Computed values

PET-OMat-S (machine-learned potential) gives NY3Zn (Pmmm) a V/N of 21.8 Å3/atom.
LDA gives MgZn3Te2SSe (Amm2) a V/N of 24.8 Å3/atom.
MACE-MPA-0 (machine-learned potential) gives AsCdCl6Tl (P312) a V/N of 32.1 Å3/atom.
In the lab, unstrained FeB (Pnma) shows a volume of 8.23 Å³/atom (300 K, diffraction). r²SCAN predicts that iron monoboride (P-6m2) ((11-20) in-plane biaxial strain of +1.5%) has a V/N of 8.2 Å3/atom.